First-principles data

cubic boron arsenide; PBE+D3+SOC; calculated band gap Eg 1.12 eV; vs expt.: band gap = 1.82 eV (cubic (zinc blende), single crystal, 300 K, UV-visible absorption)
HfZr2C3 (space group I4/mmm); DFT-PBEsol (remark: without LO-TO splitting); top zone-centre optical mode 604 cm⁻¹
B2 RhAl (space group Pm-3m); DFT-PBEsol; ρ_calc 8.216 g/cm3; average nearest-neighbor distance 2.574 Å; a 2.972 Å; average distance from Rh to its 8 nearest neighbors 2.574 Å; vs expt.: density = 8.1 g/cm³ (X-ray), a = 2.986 Å (CsCl type)
clausthalite (lead selenide), ε = +4.5% along [001], all other strain components zero; SCAN; average electron effective mass 0.15 m₀; vs expt.: unstrained PbSe (Fm-3m): electron mass = 0.3 m_e (density-of-states)
TaRuCo₂ (space group P4/mmm, No. 123); DFT-r2SCAN; ab-plane ρ × λ 7.975 10⁻¹⁶ Ω m²; ρ × λ parallel to the c axis 6.147 10⁻¹⁶ Ω m²
rutile tin dioxide (space group P4₂/mnm, No. 136), (001) in-plane biaxial strain of -2.4%; DFT-PBEsol; average electron effective mass 0.18 m₀; vs expt.: unstrained SnO2 (P42/mnm): electron mass = 0.3 m_e (density-of-states)
ZrSiC2 (space group P3m1); DFT-PBEsol; elastic modulus C33 226.8 GPa; elastic modulus C44 32.61 GPa; isotropic Poisson ratio (VRH) 0.356; polycrystalline longitudinal elastic wave velocity vl 7.211 km/s; polycrystalline shear wave velocity 3.412 km/s; Debye characteristic temperature from elastic data 484.1 K
B19 MoPt; DFT-PBEsol; atomic volume 14.9 Å³ per atom
β-brass (CuZn) (space group Pm-3m); DFT (LDA); atomic volume 11.9 Å³ per atom; vs expt.: volume = 12.77 Å³/atom (diffraction)
wurtzite CdS (space group P63mc); DFT-PBE; atomic volume 26.3 Å³ per atom; vs expt.: volume = 25.12 Å³/atom (diffraction)
ZnHg3Se4 (space group P-43m); DFT-PBE; atomic volume 28.8 Å³ per atom
beryllium (space group P6₃/mmc, No. 194); DFT-r2SCAN; atomic volume 7.9 Å³ per atom; vs expt.: volume = 8.11 Å³/atom (diffraction)
TiNbSiGe (space group Cmm2, No. 35); rev-vdW-DF2 (remark: doubtful: it includes the strain energy of another functional's geometry); ΔEf -0.40 eV per atom
C54-titanium disilicide, uniaxial [010] strain of -0.75%; DFT-PBE; atomic volume 14.1 Å³ per atom; vs expt.: unstrained TiSi2 (Fddd): volume = 14.14 Å³/atom (diffraction)
TiNb₂CN₂ (space group I4/mmm, No. 139); PET-MAD-S 1.6 (machine-learned potential); softest optical mode frequency at q = 0 (negative if unstable) 128.6 cm⁻¹
hcp Sn (space group P63/mmc); PET-OMat-S (machine-learned potential); energy difference ΔE relative to the diamond-type (A4) structure 44.93 meV per atom
ordered Sc₀.₂₅Al₀.₇₅N (space group Pm-3m, No. 221); DFT-PBEsol; ρ_calc 4.116 g/cm3; average nearest-neighbor distance 2.093 Å; a 4.187 Å; average distance from Sc to its 6 nearest neighbors 2.093 Å; average distance from Al to its 6 nearest neighbors 2.093 Å
ordered Sr₀.₅Ca₀.₅ (space group P4/mmm, No. 123); PET-OMAD-S (machine-learned potential); incompressibility 14 GPa
AlB2-type yttrium diboride, P = 12 GPa; MACE-MPA-0 (machine-learned potential); atomic volume 11.2 Å³ per atom; vs expt.: YB2 (P6/mmm) at ambient pressure: volume = 11.98 Å³/atom (diffraction)
WC-type niobium nitride; DFT-PBEsol (remark: doubtful); ab-plane electron-phonon resistivity at 300 K 27.41 μΩ cm; phonon resistivity ρph parallel to c at T = 300 K 39.02 μΩ cm; electron-phonon coupling strength λ 0.101; electronic mean free path at T = 300 K 21.27 nm; vs expt.: NbN (phase not stated): resistivity = 78 μΩ cm, resistivity = 60 μΩ cm (300 K, prepared by powder nitridation), electron–phonon coupling constant = 0.95 (femtosecond pump-probe reflectivity)
gallium phosphide; DFT-PBE; direction-averaged hole mass mh (harmonic mean) 0.214 m₀; vs expt.: hole mass = 0.6 m_e (weighted average)
cadmium telluride, (001) in-plane biaxial strain of +0.5%; DFT (LDA); calculated band gap Eg 0.56 eV; vs expt.: unstrained CdTe (zincblende, F-43m): band gap = 1.56 eV (300 K)
Nowotny–Juza lithium zinc phosphide; DFT-PBEsol; softest optical mode frequency at q = 0 (negative if unstable) 236.4 cm⁻¹
ordered Sr₀.₅Ca₀.₅Mg₂Sb₂ (space group C2/m, No. 12); revTPSS (remark: doubtful); average electron effective mass 0.30 m₀